DFT results

## ordered Sn₀.₂₅Si₀.₇₅ (space group P3m1)
DFT (PBEsol) results
volume per atom: 23.3 Å^3/atom

## Sr₂MgReS₆ (space group Fm-3m)
DFT (PBE) results
volume per atom: 22.3 Å^3/atom

## hexagonal-diamond Ge
SevenNet-l3i5 (machine-learned potential) results
volume per atom: 23.9 Å^3/atom
measured: Ge (Fd-3m): volume 22.64 Å³/atom (298 K, diffraction)

## MgPb₄SSe₄ (space group I4mm)
DFT (PBE) results
volume per atom: 28.1 Å^3/atom

## ZrSiO₄ (space group P-4m2), P = 5 GPa
DFT (PBEsol) results
volume per atom: 9.7 Å^3/atom
measured: ZrSiO4 (I41/amd) at ambient pressure: volume 10.95 Å³/atom (diffraction)

## hcp Hf (space group P6₃/mmc), uniaxial strain ε = +2% along [11-20]
DFT (PBE) results
volume per atom: 22.6 Å^3/atom
measured: unstrained Hf (P63/mmc): volume 22.35 Å³/atom (diffraction)

## HfVO₄ (space group Pmc2₁), uniaxial strain ε = +1% along [001]
MACE-MPA-0 (machine-learned potential) results
volume per atom: 18.9 Å^3/atom

## Ge₃Ga₂Te₆ (space group R3m), biaxial ε_∥ = +2%, (0001) plane
vdW-DF-cx results
volume per atom: 28.1 Å^3/atom

## low quartz (SiO₂), biaxial ε_∥ = -1%, (0001) plane
PET-OMAD-S+D3(BJ) (machine-learned potential) results
volume per atom: 12.1 Å^3/atom
measured: unstrained SiO2 (P3221): volume 12.55 Å³/atom (diffraction)

## NaAuTe (space group P6₃/mmc)
DFT (PBEsol) results
volume per atom: 26.1 Å^3/atom
measured: volume 25.54 Å³/atom (diffraction)

## ordered Mg₀.₄Zn₀.₆O (space group Cm), biaxial ε_∥ = +1.2%, (001) plane
r2SCAN meta-GGA results
volume per atom: 11.9 Å^3/atom

## AgScNb₂O₇ (space group I-4m2), P = 2.5 GPa
PET-MAD-S 1.6+D3(BJ) (machine-learned potential) results
volume per atom: 13.5 Å^3/atom

## alpha-LiAlO₂ (space group R-3m)
RPBE results
volume per atom: 8.5 Å^3/atom
measured: LiAlO2 (P41212): volume 10.52 Å³/atom (diffraction)

## ordered Hf₀.₅Zr₀.₅Se₂ (space group R-3m), P = 6 GPa
r2SCAN meta-GGA results
volume per atom: 20.6 Å^3/atom

## famatinite-type Cu₃AsSe₄, uniaxial strain ε = +1.5% along [001]
DFT (PBEsol) results
volume per atom: 21.1 Å^3/atom

## Sr₆CN₂S (space group P4/mmm)
PET-OMAD-S (machine-learned potential) results
volume per atom: 24.3 Å^3/atom

## InGa₂Al₃N₆ (space group P3m1), biaxial ε_∥ = -1.6%, (10-10) plane
r2SCAN meta-GGA results
volume per atom: 11.3 Å^3/atom

## Al2AsSb (space group P-4m2)
DFT (PBE) results
volume per atom: 26.9 Å^3/atom

## wurtzite InAs (space group P6₃mc), biaxial ε_∥ = -4.5%, (0001) plane
PET-OMAD-S (machine-learned potential) results
volume per atom: 26.5 Å^3/atom
measured: unstrained InAs (F-43m): volume 27.79 Å³/atom (diffraction)

## PdPtTe₂ (space group P-3m1)
DFT (PBEsol) results
volume per atom: 21.1 Å^3/atom

## double perovskite Ca₂FeOsO₆ (space group P2₁/c)
PBE+U results
volume per atom: 11.7 Å^3/atom

## TiNbMo2 (space group Imm2), -1.5% biaxial strain in the (001) plane
DFT (PBE) results
volume per atom: 16.2 Å^3/atom

## Rb₂SnI₆ (space group Fm-3m)
PBEsol+D3 results
volume per atom: 41.8 Å^3/atom
measured: volume 43.36 Å³/atom (diffraction)

## ordered Al₀.₅Ga₀.₅BP₂ (space group P-42m)
WC results
volume per atom: 15.7 Å^3/atom